compound, space group, theory, calculated E_gap [eV], experiment
SnGe7, "P3m1, #156", revPBE, 0.00, "SnGe7 (alloy, Fd-3m): band gap = 0.49 eV (film, 4 K, photoluminescence peak)"